{"formula": "Pd2NiTe6", "sg": "P-31m", "case": "(10-10) surface, 6.0 Å film", "xc": "hybrid DFT (HSE06)", "remark": "doubtful: it includes the strain energy of another functional's geometry", "surface energy [J m-2]": 0.56}
{"formula": "half-Heusler AsIrZr", "sg": "F-43m, cubic", "xc": "HSE12s", "calculated minimum direct energy gap [eV]": 1.034}
{"formula": "AuCu2GaSc4", "sg": "R-3m, rhombohedral", "case": "silver-on-gold substitution (AgAu), sublattice concentration 1/4", "xc": "DFT (r2SCAN)", "a [Å]": 4.673, "length of lattice vector c [Å]": 22.95, "average nearest-neighbor distance at the 8-coordinate dopant site [Å]": 2.884, "ΔV_atom/V_atom [%]": 0.196}
{"formula": "O6RuTeTl(11-20)", "sg": "P312, trigonal", "case": "film thickness 7.9 Å", "xc": "hybrid DFT (HSE06)", "E_vac − E_VBM [eV]": 6.51}
{"formula": "AlCa2Sr(110)", "sg": "P4mm, tetragonal", "case": "film thickness 10.9 Å", "xc": "r²SCAN+rVV10", "electronic DOS in a window of about ±0.2 eV centered on the Fermi energy [states/eV per atom]": 0.839}
{"formula": "Heusler Co2FeIn", "experiment": "volume 11.67 Å³/atom (diffraction)", "xc": "PET-OMat-S (machine-learned potential)", "mean atomic volume [Å³ per atom]": 13.3}
{"formula": "LaMg2Zn3", "sg": "P6/mmm, hexagonal", "case": "nickel-on-zinc substitution (NiZn), sublattice concentration 1/18", "xc": "DFT (PBEsol)", "remark": "doubtful", "energy of substitution [eV]": 0.23}
{"formula": "ZnAl2SeTe3", "sg": "P1", "case": "neutral Se-on-Al antisite (site 1 of 2), 35-atom cell", "xc": "N12", "total spin moment m_s of the cell [μB]": 1, "highest spin moment of any atom [μB]": 0.200}
{"formula": "Mg2S3SeZn2", "sg": "Amm2, orthorhombic", "xc": "DFT (PBEsol)", "ρ [g/cm^3]": 3.398, "mean NN distance [Å]": 2.379, "a [Å]": 3.943, "lattice constant b [Å]": 7.846, "length of lattice vector c [Å]": 11.20, "average nearest-neighbor distance around Zn (CN = 4) [Å]": 2.370}
{"formula": "O6SSe2Yb6", "sg": "P-31m, trigonal", "xc": "LAK", "orientationally averaged effective hole mass (harmonic average) [m0]": 0.744, "median optical transition energy [eV]": 7.998}
{"formula": "GeMo4Si2V", "sg": "C2/c, monoclinic", "case": "zinc-on-germanium substitution (Zn_{Ge}), sublattice concentration 1/4", "xc": "MACE-MPA-0 (machine-learned potential)", "energy of substitution [eV]": -0.16}
{"formula": "MnNi2(001)", "sg": "I41/amd, tetragonal", "case": "film thickness 5.4 Å", "xc": "HSEsol", "remark": "doubtful", "spin polarization near E_F [%]": -15.85}